Calculated properties

KS₃Ta (space group R3m), under an applied pressure of 2 GPa; HSE06; computed lowest direct band-gap energy E_dir 2.174 eV
Sc₂Se₂Te, ultrathin sheet; LDA; computed lowest direct band-gap energy E_dir 1.273 eV
AlLaPb (space group I4₁md); r²SCAN+D3(BJ); electronic DOS in a window of about ±0.2 eV centered on the Fermi energy 0.346 states/eV per atom
TiP-type zirconium monophosphide; PBE (remark: doubtful: it includes the strain energy of another functional's geometry); formation energy -1.43 eV/atom
BaFeO₃ (space group P6₃/mmc), under +6.75% shear between [11̄00] and [112̄0]; r²SCAN; electronic DOS in a window of about ±0.2 eV centered on the Fermi energy 0.298 states/eV per atom; spin polarisation of the electronic states near the Fermi level -100 %; highest spin magnetic moment among all atomic sites 1.729 Bohr magnetons
body-centered cubic gold; LDA; volume 16.8 Å^3/atom [lab value: Au (Fm-3m): volume 16.96 Å³/atom (diffraction)]
ordered W₀.₅Mo₀.₅Si₂ (space group P2); r²SCAN (remark: doubtful: the gap is so narrow that the bands may be crossed or inverted); computed lowest direct band-gap energy E_dir 0.626 eV
cubic strontium titanate, under +0.75% shear between [110] and [001]; rigid-ion Morse (force field); strain energy 0.267 meV per atom; τ 0.944 GPa